Relaxed structures from a DFT study of Bi on Cd's site in CdTe (F-43m)

They can include metastable forms and reference structures, such as a clean host or a free molecule. Learned potentials proposed many of the starting structures, and made any amorphous part.

A periodic cell (BiCd26Te27, charge +1), relaxed in r2SCAN+rVV10:
54
Lattice="9.7754 0 -9.7754 0 9.7754 -9.7754 9.7754 9.7754 0" pbc="T T T"
Cd 16.231 16.249 -19.524
Te 11.44 11.464 -17.869
Te 14.644 14.603 -17.884
Te 17.719 17.824 -17.702
Cd 9.775 6.48 -16.22
Te 11.424 14.603 -14.67
Te 14.658 17.841 -14.653
Te 11.372 8.145 -14.632
Te 14.662 11.35 -14.647
Te 8.118 11.41 -14.621
Te 17.911 14.611 -14.625
Cd 6.542 6.495 -13.003
Cd 13.036 6.532 -13.032
Cd 9.75 9.789 -12.999
Cd 13.036 12.982 -13.023
Te 11.597 17.833 -11.59
Te 11.404 4.901 -11.392
Te 8.131 8.138 -11.393
Te 14.648 8.133 -11.37
Te 4.919 11.413 -11.419
Te 11.382 11.403 -11.389
Te 17.87 11.477 -11.437
Te 14.68 14.606 -11.42
Te 8.153 14.705 -11.386
Cd 3.313 6.475 -9.784
Cd 9.763 6.532 -9.773
Cd 6.525 9.796 -9.769
Cd 12.998 9.776 -9.773
Cd 9.756 13.052 -9.77
Bi 9.767 19.419 -9.762
Cd 6.474 3.284 -9.686
Te 4.885 8.145 -8.167
Te 11.372 14.702 -8.167
Te 8.137 4.902 -8.136
Te 11.398 8.125 -8.143
Te 8.141 11.41 -8.144
Te 14.608 11.403 -8.135
Cd 3.225 3.319 -6.537
Cd 9.696 3.289 -6.467
Cd 6.5 6.545 -6.51
Cd 13.006 6.498 -6.529
Cd 3.265 9.712 -6.489
Cd 9.77 9.776 -6.545
Cd 6.517 12.999 -6.481
Cd 6.39 0.085 -6.401
Te 4.871 4.902 -4.896
Te 8.162 8.138 -4.893
Te 11.404 11.403 -4.93
Cd 3.36 0.084 -3.366
Cd 0.079 3.279 -3.278
Cd 9.783 6.478 -3.314
Cd 6.52 3.332 -3.245
Cd 6.508 9.712 -3.249
Cd 3.298 3.286 -0.059

A periodic cell (BiCd26Te27, charge -1), relaxed in r2SCAN+rVV10:
54
Lattice="9.7754 0 -9.7754 0 9.7754 -9.7754 9.7754 9.7754 0" pbc="T T T"
Cd 16.257 16.281 -19.499
Te 11.472 11.284 -17.968
Te 14.603 14.6 -17.937
Te 17.842 17.764 -17.713
Cd 16.233 13.03 -16.252
Cd 13.139 9.808 -16.213
Cd 19.479 16.144 -16.097
Te 11.355 14.516 -14.792
Te 14.655 17.918 -14.784
Te 11.41 8.126 -14.674
Te 8.141 11.384 -14.676
Te 14.669 11.434 -14.526
Te 17.763 14.616 -14.506
Cd 13.045 6.556 -12.998
Cd 9.786 9.766 -13.039
Cd 6.602 13.105 -13.024
Cd 13.058 13.172 -12.951
Cd 16.384 9.915 -12.864
Cd 19.387 12.989 -12.9
Cd 16.065 16.291 -12.941
Te 11.998 17.565 -12.044
Te 8.108 8.119 -11.455
Te 4.915 11.43 -11.484
Te 11.366 4.894 -11.426
Te 14.676 8.167 -11.362
Te 11.391 11.415 -11.413
Te 8.209 14.753 -11.402
Te 14.42 14.857 -11.19
Te 18.027 11.344 -11.14
Cd 16.204 13.104 -10.047
Cd 9.718 6.51 -9.775
Cd 6.526 9.796 -9.836
Cd 9.758 13.04 -9.778
Cd 13.006 9.799 -9.745
Bi 10.379 18.674 -9.675
Cd 2.764 7.003 -9.245
Te 8.078 4.837 -8.209
Te 11.351 8.141 -8.157
Te 8.089 11.431 -8.158
Te 14.674 11.451 -8.204
Te 5.005 8.197 -8.071
Te 11.319 14.57 -8.014
Cd 9.71 3.161 -6.668
Cd 16.254 9.831 -6.566
Cd 3.329 3.257 -6.502
Cd 6.599 6.502 -6.491
Cd 12.965 6.487 -6.535
Cd 9.739 9.802 -6.535
Te 4.912 4.911 -4.861
Te 8.106 8.224 -4.855
Te 11.284 11.537 -4.944
Cd 3.311 0.222 -3.53
Cd 9.807 6.527 -3.424
Cd 3.229 3.24 -0.078

A periodic cell (BiCd26Te27, charge -1, atomic moments summing to 1.3 μB), relaxed in r2SCAN+rVV10 with forces of up to 0.11 eV/Å left:
54
Lattice="9.7754 0 -9.7754 0 9.7754 -9.7754 9.7754 9.7754 0" pbc="T T T"
Cd 12.859 12.939 -19.458
Te 11.161 11.133 -18.161
Te 14.553 14.576 -17.912
Te 17.486 17.782 -17.495
Cd 9.866 12.935 -16.455
Cd 12.934 9.892 -16.387
Cd 16.253 13.059 -16.256
Cd 13.025 16.297 -16.262
Cd 9.701 6.542 -16.171
Te 11.392 8.2 -14.655
Te 14.647 11.355 -14.665
Te 11.38 14.576 -14.742
Te 14.672 17.939 -14.661
Te 8.171 11.528 -14.621
Te 17.918 14.58 -14.572
Cd 13.063 13.071 -13.06
Cd 6.517 6.522 -13.023
Cd 13.01 6.577 -13.007
Cd 9.763 9.837 -13.021
Cd 9.691 3.177 -12.869
Cd 16.368 9.898 -12.946
Te 11.939 17.712 -11.931
Te 11.394 4.893 -11.392
Te 8.145 8.171 -11.404
Te 14.653 8.201 -11.391
Te 4.934 11.537 -11.366
Te 11.399 11.465 -11.393
Te 14.76 14.572 -11.392
Te 8.166 14.818 -11.36
Te 18.142 11.152 -11.188
Cd 6.688 3.166 -9.853
Bi 9.804 18.116 -9.857
Cd 3.388 6.537 -9.826
Cd 9.78 6.549 -9.764
Cd 6.531 9.835 -9.784
Cd 13.031 9.837 -9.751
Cd 9.776 13.124 -9.772
Cd 16.159 6.529 -9.7
Te 14.624 11.534 -8.164
Te 11.361 14.838 -8.186
Te 8.159 4.889 -8.149
Te 4.9 8.205 -8.147
Te 11.415 8.172 -8.13
Te 8.152 11.468 -8.144
Cd 3.208 3.429 -6.571
Cd 6.546 6.571 -6.535
Cd 9.796 9.837 -6.517
Cd 6.373 0.259 -6.37
Te 4.884 4.968 -4.888
Te 8.15 8.209 -4.891
Te 11.382 11.541 -4.929
Cd 3.429 0.296 -3.417
Cd 9.813 6.543 -3.355
Cd 6.561 3.413 -3.215

A periodic cell (BiCd26Te27, atomic moments summing to 0.6 μB), relaxed in r2SCAN+rVV10:
54
Lattice="9.7754 0 -9.7754 0 9.7754 -9.7754 9.7754 9.7754 0" pbc="T T T"
Cd 12.928 12.942 -19.466
Cd 16.197 16.249 -19.482
Te 11.192 11.209 -18.126
Te 14.591 14.573 -17.894
Te 17.646 17.765 -17.603
Cd 12.919 9.851 -16.393
Cd 9.851 12.941 -16.389
Cd 16.28 13.031 -16.255
Cd 13.049 16.281 -16.255
Cd 9.789 6.497 -16.178
Te 14.601 11.367 -14.706
Te 11.413 14.574 -14.714
Te 11.407 8.185 -14.636
Te 8.175 11.48 -14.606
Te 17.922 14.608 -14.604
Te 14.692 17.882 -14.623
Cd 16.254 9.811 -13.051
Cd 9.833 16.254 -13.098
Cd 6.549 6.505 -12.982
Cd 13.053 6.585 -13.006
Cd 9.764 9.803 -13.001
Cd 13.048 13.027 -13.026
Te 11.719 17.77 -11.656
Te 17.846 11.526 -11.466
Te 11.454 4.923 -11.354
Te 8.153 8.152 -11.373
Te 14.676 8.178 -11.354
Te 11.404 11.421 -11.374
Te 4.936 11.48 -11.362
Te 14.706 14.604 -11.389
Te 8.187 14.751 -11.344
Cd 6.532 9.811 -9.758
Cd 6.532 3.312 -9.654
Cd 3.368 6.499 -9.744
Cd 9.788 6.542 -9.746
Cd 13.02 9.801 -9.737
Cd 9.788 13.067 -9.745
Te 8.184 4.921 -8.082
Te 11.426 8.143 -8.104
Te 4.905 8.184 -8.119
Te 8.161 11.425 -8.121
Te 14.639 11.433 -8.101
Te 11.401 14.727 -8.138
Cd 3.257 3.347 -6.501
Cd 6.539 6.583 -6.476
Cd 9.796 9.8 -6.506
Cd 6.446 0.139 -6.354
Te 4.902 4.938 -4.859
Te 11.437 11.431 -4.893
Te 8.182 8.178 -4.847
Cd 3.414 0.136 -3.317
Cd 0.107 3.314 -3.232
Cd 6.56 3.367 -3.203
Bi 9.295 9.095 -0.462

A periodic cell (BiCd26Te27, charge -1), relaxed in r2SCAN+rVV10:
54
Lattice="9.7754 0 -9.7754 0 9.7754 -9.7754 9.7754 9.7754 0" pbc="T T T"
Te 14.697 14.733 -17.947
Te 11.722 11.927 -17.613
Te 17.816 17.877 -17.645
Cd 16.081 12.914 -16.267
Cd 19.469 16.191 -16.12
Te 14.409 11.119 -14.92
Te 8.149 11.485 -14.659
Te 17.806 14.479 -14.656
Te 14.653 17.902 -14.674
Te 11.382 14.744 -14.626
Te 11.306 8.073 -14.528
Cd 13.049 12.914 -13.25
Cd 16.211 10.022 -13.103
Cd 16.275 16.227 -13.065
Cd 13.076 6.564 -12.978
Cd 9.735 9.84 -12.991
Cd 19.413 12.916 -12.955
Te 11.305 4.928 -11.509
Te 8.087 8.147 -11.456
Te 14.68 14.477 -11.534
Te 11.694 17.873 -11.51
Te 14.688 8.232 -11.408
Te 4.902 11.49 -11.415
Te 11.395 11.465 -11.412
Te 8.18 14.775 -11.372
Te 18.003 11.178 -11.322
Cd 13.033 3.472 -9.905
Cd 16.373 12.917 -9.919
Cd 13.216 16.179 -9.869
Cd 9.744 6.556 -9.809
Cd 6.548 9.846 -9.812
Cd 13.013 9.82 -9.783
Cd 9.801 13.12 -9.75
Cd 16.318 6.65 -9.749
Bi 0.68 9.472 -9.105
Te 8.044 4.928 -8.249
Te 5.016 8.072 -8.246
Te 11.378 8.162 -8.176
Te 8.138 11.466 -8.155
Te 14.638 11.465 -8.164
Te 11.413 14.776 -8.144
Cd 2.726 9.17 -7.043
Cd 13.006 6.53 -6.55
Cd 3.249 3.346 -6.53
Cd 9.657 3.484 -6.52
Cd 6.574 6.564 -6.478
Cd 9.766 9.816 -6.542
Cd 6.413 0.125 -6.431
Te 4.902 4.936 -4.876
Te 8.137 8.235 -4.862
Te 11.391 11.46 -4.918
Cd 3.346 0.123 -3.36
Cd 6.564 3.358 -3.23
Cd 9.797 6.66 -3.23

A periodic cell (BiCd26Te27, charge -1), relaxed in r2SCAN+rVV10 with forces of up to 0.11 eV/Å left:
54
Lattice="9.7754 0 -9.7754 0 9.7754 -9.7754 9.7754 9.7754 0" pbc="T T T"
Cd 16.117 16.139 -19.512
Cd 12.913 13.018 -19.443
Te 11.17 11.389 -18.048
Te 14.52 14.622 -17.796
Te 17.73 17.749 -17.845
Cd 12.883 9.962 -16.402
Cd 16.279 13.044 -16.274
Cd 10.032 13.135 -16.249
Cd 12.938 16.267 -16.09
Te 11.382 8.201 -14.705
Te 8.211 11.47 -14.699
Te 14.548 11.462 -14.696
Te 17.964 14.624 -14.656
Te 14.791 17.924 -14.72
Te 11.171 14.853 -14.465
Cd 13.011 6.589 -13.078
Cd 12.948 13.2 -13.113
Cd 6.549 6.507 -13.026
Cd 9.751 9.819 -13.021
Cd 3.509 9.882 -13.04
Te 11.934 17.526 -11.928
Te 17.942 11.395 -11.525
Te 11.432 4.943 -11.392
Te 14.703 8.137 -11.443
Te 8.149 8.157 -11.384
Te 11.439 11.419 -11.425
Te 14.789 14.543 -11.408
Te 4.925 11.507 -11.312
Te 8.038 14.537 -11.328
Cd 3.445 6.52 -9.804
Cd 13.056 9.762 -9.814
Cd 9.827 13.026 -9.76
Cd 6.653 3.22 -9.741
Cd 9.765 6.543 -9.728
Cd 6.544 9.813 -9.744
Te 14.686 11.397 -8.182
Te 11.442 14.727 -8.204
Te 8.188 4.875 -8.095
Te 11.463 8.134 -8.129
Te 4.849 8.237 -8.116
Te 8.189 11.42 -8.104
Cd 6.454 6.504 -6.589
Cd 13.037 13.058 -6.587
Cd 6.582 0.087 -6.513
Cd 0.01 6.516 -6.508
Cd 9.859 9.797 -6.51
Te 8.072 8.186 -5.029
Te 4.853 4.894 -4.909
Te 11.506 11.397 -4.882
Cd 6.462 9.835 -3.388
Cd 6.504 3.244 -3.33
Cd 0.12 3.291 -3.273
Cd 9.06 7.121 -2.646
Bi 9.614 9.019 -0.595

A periodic cell (BiCd63Te64, charge -1), relaxed in r2SCAN+rVV10:
128
Lattice="-13.0339 0 13.0339 0 13.0339 13.0339 -13.0339 13.0339 0" pbc="T T T"
Bi -12.394 12.27 0.192
Cd -10.303 10.291 0.598
Cd -6.505 3.266 3.249
Cd -9.706 6.459 3.295
Cd -6.441 9.713 3.271
Te -11.391 11.385 4.828
Te -4.871 4.898 4.876
Te -8.125 8.143 4.906
Te -14.652 14.656 4.864
Cd -9.767 3.293 6.509
Cd -3.229 3.279 6.497
Cd -6.481 6.53 6.529
Cd -9.786 9.793 6.503
Cd -13.009 13.004 6.474
Cd -9.803 16.346 6.541
Cd -13.025 6.471 6.576
Cd -6.476 13 6.551
Te -8.127 4.902 8.143
Te -11.399 8.153 8.148
Te -14.662 11.409 8.123
Te -11.414 14.649 8.128
Te -17.901 14.676 8.105
Te -14.64 17.93 8.129
Te -4.852 8.155 8.156
Te -8.145 11.388 8.157
Cd -16.294 13.043 9.749
Cd -6.479 3.277 9.757
Cd -9.767 6.528 9.772
Cd -13.058 9.77 9.773
Cd -6.49 9.785 9.787
Cd -9.772 13.044 9.774
Cd -13.02 16.296 9.764
Cd -16.221 19.594 9.786
Te -17.942 11.392 11.341
Te -21.171 14.658 11.331
Te -11.424 4.894 11.365
Te -14.693 8.145 11.388
Te -8.134 8.146 11.406
Te -11.414 11.404 11.39
Te -4.865 11.425 11.398
Te -14.668 14.67 11.392
Te -8.154 14.67 11.402
Te -17.881 17.938 11.376
Te -11.383 17.94 11.365
Te -14.598 21.244 11.387
Cd -9.761 3.271 12.944
Cd -13.038 6.525 13.007
Cd -3.292 9.747 13.022
Cd -16.324 9.799 13.008
Cd -9.777 9.785 13.022
Cd -19.533 13.044 12.969
Cd -13.041 13.042 13.021
Cd -6.518 13.033 13.025
Cd -16.292 16.299 13.036
Cd -9.792 16.316 13.024
Cd -19.558 19.513 13.016
Cd -13.033 19.532 12.997
Te -14.703 4.893 14.603
Te -17.911 8.106 14.62
Te -11.415 8.153 14.644
Te -14.678 11.41 14.645
Te -17.939 14.672 14.643
Te -4.892 14.716 14.605
Te -21.186 17.891 14.638
Te -8.116 17.915 14.638
Te -21.035 11.444 14.738
Te -8.156 11.414 14.658
Te -24.3 14.665 14.692
Te -11.417 14.675 14.654
Te -14.679 17.938 14.658
Te -17.94 21.136 14.652
Te -11.456 21.038 14.777
Te -14.761 24.263 14.828
Cd -13.099 3.21 16.161
Cd -3.283 13.112 16.233
Cd -16.272 6.532 16.278
Cd -9.777 6.512 16.255
Cd -6.539 9.749 16.262
Cd -13.037 9.796 16.276
Cd -16.302 13.057 16.274
Cd -9.783 13.057 16.29
Cd -19.565 16.281 16.301
Cd -13.054 16.306 16.284
Cd -16.305 19.549 16.317
Cd -22.674 13.062 16.362
Cd -13.085 22.647 16.416
Te -24.445 17.834 17.801
Te -17.896 24.428 17.834
Te -14.649 8.15 17.914
Te -17.896 11.401 17.92
Te -11.409 11.419 17.916
Te -14.689 14.684 17.91
Te -8.143 14.682 17.914
Te -17.955 17.923 17.931
Te -11.416 17.919 17.924
Te -21.202 21.173 17.897
Te -21.13 14.701 18.031
Te -14.744 21.107 18.064
Cd -13.005 6.429 19.436
Cd -6.437 13.042 19.453
Cd -13.037 13.059 19.537
Cd -16.265 9.793 19.555
Cd -9.784 9.783 19.558
Cd -16.327 16.299 19.561
Cd -19.578 19.566 19.56
Cd -16.381 22.834 19.598
Te -11.496 14.789 21.139
Te -24.434 21.084 21.078
Te -21.102 24.458 21.068
Te -14.72 11.491 21.171
Te -17.916 14.658 21.211
Te -14.718 17.922 21.21
Te -21.237 17.986 21.211
Te -18.039 21.24 21.223
Cd -13.05 9.774 22.609
Cd -9.734 13.175 22.551
Cd -19.592 16.31 22.76
Cd -16.362 19.595 22.768
Cd -16.221 13.181 22.925
Cd -13.197 16.271 22.905
Cd -22.742 19.72 22.906
Cd -19.762 22.774 22.917
Te -23.947 24.062 23.857
Te -17.996 17.968 24.381
Te -14.575 14.613 24.626
Te -21.368 21.354 24.697
Cd -16.32 16.332 25.905
Cd -19.632 19.616 25.971

A periodic cell (BiCd63Te64, atomic moments summing to 0.6 μB), relaxed in r2SCAN+rVV10:
128
Lattice="-13.0339 0 13.0339 0 13.0339 13.0339 -13.0339 13.0339 0" pbc="T T T"
Cd -6.483 6.495 0.009
Cd -3.278 3.313 0.085
Cd -9.785 6.555 3.248
Cd -6.536 3.296 3.269
Cd -3.35 0.104 3.405
Cd -13.017 9.725 3.357
Te -4.89 4.909 4.894
Te -8.146 8.165 4.886
Te -11.399 11.429 4.887
Te -14.641 14.715 4.913
Cd -6.511 0.028 6.52
Cd -9.763 3.296 6.498
Cd -3.256 3.302 6.536
Cd -13.026 6.496 6.547
Cd -6.513 6.552 6.52
Cd -16.297 9.763 6.534
Cd -9.782 9.795 6.512
Cd -13.05 13.032 6.519
Cd -6.572 13.027 6.462
Cd -9.784 16.27 6.489
Te -8.139 4.91 8.144
Te -11.403 8.153 8.146
Te -17.915 14.683 8.149
Te -11.415 14.661 8.148
Te -4.879 8.167 8.155
Te -14.671 11.401 8.15
Te -8.154 11.409 8.151
Te -14.66 17.947 8.168
Cd -9.624 0.102 9.683
Cd -12.947 3.313 9.754
Cd -6.493 3.302 9.774
Cd -16.284 6.5 9.783
Cd -9.766 6.539 9.775
Cd -3.234 6.566 9.798
Cd -19.529 9.764 9.77
Cd -13.037 9.777 9.775
Cd -6.517 9.796 9.781
Cd -16.292 13.046 9.775
Cd -9.785 13.039 9.776
Cd -13.032 16.301 9.776
Cd -6.522 16.283 9.773
Te -11.367 4.901 11.429
Te -14.665 8.142 11.402
Te -8.142 8.157 11.407
Te -17.914 11.402 11.399
Te -11.406 11.4 11.408
Te -4.881 11.415 11.417
Te -21.146 14.713 11.423
Te -14.66 14.668 11.406
Te -8.155 14.664 11.411
Te -17.898 17.948 11.406
Te -11.406 17.932 11.409
Te -14.644 21.238 11.423
Bi -0.505 12.383 12.528
Cd -13.038 6.519 13.028
Cd -6.588 6.451 13.028
Cd -16.29 9.777 13.032
Cd -9.779 9.777 13.039
Cd -19.545 13.032 13.021
Cd -13.035 13.036 13.032
Cd -6.532 13.034 13.037
Cd -16.29 16.3 13.034
Cd -9.779 16.303 13.037
Cd -13.037 19.567 13.031
Cd -22.702 9.721 13.052
Cd -3.362 9.705 13.07
Cd -22.905 16.195 13.101
Te -24.629 14.481 14.464
Te -14.635 4.9 14.699
Te -11.402 8.141 14.664
Te -17.916 8.15 14.667
Te -21.176 11.427 14.671
Te -14.658 11.401 14.663
Te -8.148 11.404 14.672
Te -17.915 14.661 14.656
Te -11.407 14.666 14.661
Te -4.914 14.673 14.682
Te -21.233 17.858 14.655
Te -14.658 17.931 14.661
Te -8.158 17.941 14.665
Te -18.007 21.091 14.678
Te -11.412 21.218 14.653
Te -14.924 24.259 14.947
Cd -22.921 13.095 16.179
Cd -25.992 16.193 16.19
Cd -16.287 6.535 16.303
Cd -19.549 9.794 16.288
Cd -13.027 9.776 16.29
Cd -6.532 9.766 16.3
Cd -16.289 13.039 16.285
Cd -9.777 13.046 16.293
Cd -19.577 16.269 16.283
Cd -13.03 16.302 16.289
Cd -22.817 19.524 16.283
Cd -16.31 19.529 16.301
Te -14.659 8.156 17.927
Te -17.912 11.409 17.919
Te -11.395 11.403 17.922
Te -21.238 14.629 17.863
Te -14.654 14.664 17.915
Te -8.146 14.675 17.921
Te -24.446 17.859 17.867
Te -17.938 17.886 17.916
Te -11.401 17.941 17.909
Te -21.187 21.15 17.915
Te -14.683 21.122 17.966
Te -17.958 24.414 17.964
Cd -13.036 6.453 19.481
Cd -13.031 13.033 19.54
Cd -16.294 16.282 19.547
Cd -19.556 19.529 19.545
Cd -22.801 22.799 19.538
Cd -16.283 9.794 19.555
Te -17.979 14.654 21.123
Te -24.423 21.094 21.098
Te -21.133 24.413 21.142
Te -14.65 11.415 21.19
Te -11.383 14.672 21.154
Te -21.186 17.886 21.162
Te -14.664 17.898 21.184
Te -17.919 21.143 21.18
Cd -26.028 22.744 22.714
Cd -16.348 13.05 22.755
Cd -22.799 19.53 22.792
Te -24.146 24.26 24.184
Te -14.778 14.811 24.323
Te -17.917 17.897 24.436
Te -21.129 21.12 24.418

A periodic cell (BiCd63Te64, charge +1), relaxed in r2SCAN+rVV10:
128
Lattice="-13.0339 0 13.0339 0 13.0339 13.0339 -13.0339 13.0339 0" pbc="T T T"
Cd -6.502 6.5 0.006
Cd -3.307 3.292 0.067
Cd -9.786 6.543 3.246
Cd -6.544 3.289 3.268
Cd -0.063 3.295 3.306
Cd -3.272 6.536 3.267
Cd -13.019 9.715 3.33
Cd -9.743 12.978 3.294
Cd -3.366 0.063 3.36
Te -4.895 4.899 4.888
Te -8.15 8.156 4.882
Te -11.421 11.405 4.904
Te -14.678 14.668 4.92
Cd -6.518 0.027 6.516
Cd -9.763 3.289 6.488
Cd -3.273 3.292 6.538
Cd -13.024 6.497 6.532
Cd -6.519 6.538 6.514
Cd -0.01 6.501 6.5
Cd -16.294 9.761 6.537
Cd -9.773 9.774 6.524
Cd -13.043 13.035 6.545
Cd -6.515 13.017 6.519
Cd -9.778 16.27 6.519
Te -8.143 4.899 8.139
Te -11.409 8.147 8.145
Te -4.886 8.157 8.146
Te -17.917 14.669 8.148
Te -14.669 11.397 8.151
Te -8.149 11.402 8.154
Te -11.409 14.661 8.156
Te -14.664 17.935 8.159
Cd -9.674 0.064 9.669
Cd -12.964 3.288 9.728
Cd -3.286 12.974 9.748
Cd -6.492 3.292 9.759
Cd -16.282 6.502 9.783
Cd -9.765 6.533 9.765
Cd -3.253 6.543 9.78
Cd -19.529 9.761 9.769
Cd -13.034 9.774 9.777
Cd -6.521 9.773 9.775
Cd -16.291 13.037 9.776
Cd -9.782 13.027 9.78
Cd -13.041 16.292 9.779
Cd -6.516 16.268 9.778
Cd -9.768 19.516 9.765
Te -11.401 4.903 11.403
Te -14.666 8.143 11.401
Te -8.144 8.146 11.409
Te -17.917 11.398 11.396
Te -11.408 11.398 11.406
Te -4.897 11.4 11.423
Te -21.146 14.669 11.387
Te -14.663 14.658 11.403
Te -8.158 14.661 11.407
Te -17.907 17.935 11.403
Te -11.411 17.92 11.403
Te -14.654 21.203 11.412
Cd -9.725 3.293 12.973
Cd -13.034 6.536 13.033
Cd -6.529 6.5 13.026
Cd -22.739 9.714 13.037
Cd -3.327 9.712 13.03
Cd -16.29 9.775 13.032
Cd -9.78 9.773 13.031
Cd -19.525 13.034 13.026
Cd -13.034 13.031 13.031
Cd -6.549 13.027 13.033
Cd -16.287 16.292 13.026
Cd -9.784 16.294 13.034
Cd -13.037 19.546 13.028
Bi -13.03 25.98 13.037
Te -21.172 11.406 14.643
Te -11.419 21.203 14.645
Te -14.667 4.906 14.665
Te -17.923 8.149 14.657
Te -11.401 8.142 14.665
Te -14.662 11.4 14.657
Te -8.154 11.396 14.668
Te -24.368 14.741 14.734
Te -17.912 14.662 14.656
Te -11.407 14.661 14.658
Te -4.928 14.664 14.672
Te -21.175 17.907 14.668
Te -14.661 17.92 14.655
Te -8.162 17.934 14.659
Te -17.95 21.138 14.689
Te -14.821 24.332 14.826
Cd -9.783 6.505 16.285
Cd -19.549 9.776 16.289
Cd -13.036 9.775 16.284
Cd -6.539 9.761 16.294
Cd -16.288 13.029 16.284
Cd -9.781 13.037 16.285
Cd -19.546 16.271 16.292
Cd -13.031 16.293 16.282
Cd -16.295 19.517 16.301
Te -14.659 8.148 17.919
Te -17.918 11.403 17.912
Te -11.399 11.396 17.911
Te -21.177 14.648 17.925
Te -14.659 14.662 17.909
Te -8.152 14.665 17.913
Te -24.434 17.907 17.924
Te -17.922 17.892 17.928
Te -11.406 17.933 17.903
Te -21.18 21.149 17.92
Te -14.682 21.14 17.951
Te -17.957 24.405 17.956
Cd -16.295 9.774 19.54
Cd -9.773 9.762 19.526
Cd -13.032 13.029 19.516
Cd -16.287 16.269 19.553
Cd -19.549 19.526 19.551
Te -11.393 14.665 21.137
Te -24.414 21.138 21.147
Te -21.147 24.407 21.143
Te -14.647 11.402 21.164
Te -17.919 14.643 21.181
Te -21.173 17.89 21.175
Te -14.662 17.903 21.181
Te -17.918 21.149 21.181
Cd -13.041 9.714 22.735
Te -24.281 24.335 24.278
Te -14.731 14.742 24.371
Te -17.922 17.904 24.436
Te -21.151 21.138 24.411

A periodic cell (BiCd63Te64, charge -1), relaxed in r2SCAN+rVV10:
128
Lattice="-13.0339 0 13.0339 0 13.0339 13.0339 -13.0339 13.0339 0" pbc="T T T"
Bi -12.355 12.364 0.229
Cd -10.345 10.339 0.676
Cd -9.701 6.444 3.284
Cd -6.439 9.719 3.28
Te -11.389 11.39 4.804
Te -4.869 4.894 4.868
Te -8.126 8.142 4.892
Te -14.651 14.656 4.855
Cd -9.773 3.266 6.51
Cd -3.236 3.265 6.491
Cd -6.486 6.512 6.51
Cd -9.783 9.793 6.477
Cd -13.002 12.999 6.451
Cd -13.027 6.465 6.567
Cd -6.466 13.014 6.565
Cd -9.793 16.345 6.564
Te -8.132 4.897 8.133
Te -11.396 8.161 8.128
Te -4.874 8.152 8.138
Te -14.657 11.416 8.117
Te -8.151 11.394 8.137
Te -17.897 14.663 8.109
Te -11.42 14.651 8.121
Te -14.644 17.922 8.119
Cd -6.499 3.245 9.743
Cd -9.77 6.526 9.757
Cd -13.045 9.772 9.755
Cd -6.505 9.776 9.767
Cd -16.282 13.033 9.765
Cd -9.774 13.039 9.757
Cd -13.028 16.291 9.765
Cd -6.568 16.316 9.75
Cd -16.262 19.555 9.754
Te -11.434 4.9 11.349
Te -21.195 14.656 11.342
Te -14.674 8.152 11.388
Te -8.141 8.152 11.395
Te -17.926 11.393 11.366
Te -11.407 11.407 11.386
Te -4.89 11.44 11.366
Te -14.66 14.668 11.401
Te -8.159 14.667 11.399
Te -17.903 17.921 11.367
Te -11.388 17.926 11.372
Te -14.642 21.207 11.352
Cd -9.759 3.307 12.947
Cd -13.035 6.51 13.022
Cd -6.502 6.499 13.002
Cd -3.31 9.748 12.957
Cd -16.31 9.778 13.029
Cd -9.775 9.779 13.022
Cd -19.541 13.041 12.972
Cd -13.027 13.031 13.033
Cd -6.508 13.04 13.031
Cd -16.299 16.294 13.029
Cd -9.777 16.311 13.041
Cd -13.043 19.533 12.976
Te -14.692 4.884 14.611
Te -17.909 8.111 14.632
Te -11.416 8.159 14.648
Te -17.939 14.674 14.642
Te -4.875 14.696 14.619
Te -21.171 17.93 14.63
Te -14.674 17.936 14.644
Te -8.099 17.915 14.633
Te -17.929 21.164 14.635
Te -14.665 11.406 14.656
Te -8.152 11.416 14.655
Te -11.404 14.669 14.662
Te -21.034 11.459 14.758
Te -24.249 14.751 14.759
Te -11.453 21.028 14.761
Te -14.738 24.247 14.754
Cd -13.069 3.251 16.221
Cd -3.245 13.063 16.225
Cd -16.267 6.521 16.267
Cd -9.78 6.511 16.259
Cd -13.038 9.779 16.3
Cd -6.526 9.761 16.267
Cd -16.303 13.038 16.27
Cd -9.773 13.04 16.303
Cd -19.569 16.291 16.279
Cd -13.039 16.306 16.277
Cd -6.5 16.289 16.273
Cd -16.302 19.549 16.286
Cd -22.648 13.088 16.389
Cd -13.087 22.638 16.39
Te -17.887 24.43 17.848
Te -14.66 8.148 17.921
Te -17.903 11.412 17.923
Te -11.41 11.415 17.927
Te -14.684 14.684 17.896
Te -8.136 14.679 17.915
Te -24.432 17.88 17.855
Te -17.948 17.932 17.909
Te -11.41 17.917 17.923
Te -21.195 21.177 17.894
Te -21.108 14.731 18.049
Te -14.744 21.108 18.047
Cd -16.282 9.789 19.547
Cd -6.459 13.023 19.476
Cd -13.048 13.05 19.538
Cd -16.314 16.3 19.535
Cd -26.038 19.501 19.478
Cd -19.576 19.547 19.549
Cd -22.805 22.812 19.561
Cd -16.366 22.819 19.6
Te -11.489 14.765 21.148
Te -24.431 21.102 21.102
Te -21.094 24.447 21.099
Te -14.751 11.497 21.155
Te -17.928 14.696 21.199
Te -14.711 17.924 21.194
Te -21.236 18.003 21.226
Te -18.029 21.226 21.22
Cd -13.12 9.756 22.594
Cd -9.762 13.123 22.598
Cd -16.344 19.596 22.781
Cd -16.253 13.19 22.896
Cd -13.195 16.25 22.888
Cd -22.745 19.708 22.937
Cd -19.718 22.747 22.936
Te -24.044 24.041 23.9
Te -17.99 17.978 24.404
Te -14.607 14.605 24.6
Te -21.386 21.381 24.707
Cd -16.321 16.318 25.926
Cd -19.635 19.643 25.955
